Calculated properties

At the r²SCAN level, Ga3AlPAs3 (Amm2) shows an E_form of -0.51 eV atom⁻¹.
According to HSE, Ti6PdPt (Pm-3) has a min. optical phonon freq. at Γ (imag. as negative) of 126.8 1/cm.
At the HISS level, MgRh2NiC (P4/mmm) shows a min. optical phonon freq. at Γ (imag. as negative) of 133.7 1/cm.
At the r²SCAN level, MgHgC4N4S4 (I-4) (remark: doubtful: two programs disagree under PBEsol) shows a volume per atom of 20.4 Å^3/atom.
At the PET-OMAD-S (machine-learned potential) level, NiCo2Si3 (P4/mmm) shows a min. optical phonon freq. at Γ (imag. as negative) of 103.1 1/cm.
At the rigid-ion Morse (force field) level, cubic perovskite BaSiO3 (Pm-3m) (remark: without LO-TO splitting) shows a highest-frequency Γ mode without LO–TO splitting of 740 1/cm.
At the HSE level, Ni8Ga (I4/mmm) (remark: doubtful) shows an E_form of -0.18 eV atom⁻¹.
At the HLE16 level, CaSiTeO6 (P-6c2) (+4.5% uniaxial strain along [0001]) shows a calculated E_gap of 3.77 eV.
According to HSE, bismuth oxysulfide (Bi2O2S) (Pnnm) (-0.5% uniaxial strain along [001]) (remark: without LO-TO splitting) has a highest-frequency Γ mode without LO–TO splitting of 566 1/cm.
At the HSE level, AgCu2Al (I-4m2) shows a calculated E_gap of 0.00 eV.
At the GGA-PBEsol level, LiZn2GaCd (I-4m2) shows a DOS within ~0.2 eV of EF of 0.424 states/eV per atom.
At the GGA-PBEsol level, MgZrAuPd (F-43m) shows a DOS within ~0.2 eV of EF of 0.682 states/eV per atom, a mean Fermi speed of 4.886 10⁵ m/s, a modulus of rigidity (Hill average) of 34.28 GPa, a Young's modulus (Voigt–Reuss–Hill average) of 94.71 GPa, a C11 of 163.9 GPa and a C12 of 117.9 GPa.
At the PET-OMAD-S (machine-learned potential) level, Ti10CdIn (C2/m) (-3% uniaxial strain along [100]) (remark: doubtful: it relaxed to a cell whose proportions differ from the given one's by over 8%) shows a min. optical phonon freq. at Γ (imag. as negative) of 90.26 1/cm.
According to r²SCAN, tellurium (Te) (P3121) has a C33 of 60.12 GPa, a C44 of 23.82 GPa, an isotropic Poisson ratio (VRH) of 0.218, a polycrystalline longitudinal sound velocity of 2.315 km s⁻¹, a shear sound speed (polycrystalline) of 1.390 km s⁻¹ and a θD from elastic constants of 138.3 K. As measured, Te (P3121) has a C33 of 71.7 GPa (single crystal), a C44 of 30.9 GPa (at room temperature, on a single crystal), a Poisson's ratio of 0.33 (hexagonal), a longitudinal speed of sound of 2610 m/s, a transverse speed of sound of 1.41 km/s (polycrystal, 98% dense, ultrasonic pulse-echo) and a Debye temperature of 153 K (trigonal).
At the HSE level, Au2InCuSb2 (R3m) shows a volume per atom of 23.0 Å^3/atom.
According to GGA-PBEsol, RuAl (P4/mmm) has an E_form of -0.64 eV atom⁻¹. Measurements on RuAl (Pm-3m) find a formation enthalpy of -120 kJ/mol.
At the evGW@r2SCAN level, Mg2AsN3 (Cmc21) shows a calculated lowest direct bandgap of 5.127 eV.
At the HSE level, CaAg2In (Fm-3m) shows a DOS within ~0.2 eV of EF of 0.371 states/eV per atom.
At the r²SCAN level, YAg2GaSi (Cmcm) (remark: doubtful: two programs disagree under PBEsol) shows a mixing energy relative to YAg2Si2 and YAg2Ga2 in the I4/mmm structure of -6.862 meV per atom.
At the PET-OMat-S (machine-learned potential) level, CaC2N2Se2 (C2/c) (+3.6% uniaxial strain along [010], other dimensions held) (remark: without LO-TO splitting) shows a highest-frequency Γ mode without LO–TO splitting of 2044 1/cm.
At the GGA-PBEsol level, Ba4MgZn3Ge4 (I-42m) shows a DOS within ~0.4 eV of EF of 0.206 states/eV per atom, a modulus of rigidity (Hill average) of 24.81 GPa, a Young's modulus (Voigt–Reuss–Hill average) of 60.48 GPa, a max. Γ phonon freq. (computed cell) of 264.1 1/cm, a mixing energy relative to BaMgGe and BaZnGe in the P4/nmm structure of 9.791 meV per atom and an isotropic Poisson ratio (VRH) of 0.219.
According to PET-OMat-S (machine-learned potential), IrPtNiSi3 (R3m) (on the lattice of CoPtNiSi3) (remark: without LO-TO splitting) has a highest-frequency Γ mode without LO–TO splitting of 427 1/cm.
At the r²SCAN level, Pt2P3N (P21) shows a minimum first-shell distance around Pt of 2.321 Å and a longest center-to-vertex distance in the Pt coordination polyhedron of 2.410 Å.
According to MACE-MPA-0 (machine-learned potential), Cu2In2SnSb (P-4m2) (remark: without LO-TO splitting) has a highest-frequency Γ mode without LO–TO splitting of 119 1/cm.